LaAu₂B₂ (space group I4/mmm, #139), on the lattice of LaCo2B2; optB88-vdW; calculated bandgap 0.00 eV
Na₄Mg₃ZnAs₄ (space group I4̄2m, #121); LDA; calculated bandgap 0.89 eV
B2 PdCu (space group Pm3̄m, #221), +1.5% biaxial strain in the (110) plane; LDA; calculated bandgap 0.00 eV; vs expt.: unstrained PdCu (Pm-3m): band gap 0 eV (metallic, no gap)
SnGeO₄ (space group Cmmm, #65); HSE06; calculated bandgap 2.84 eV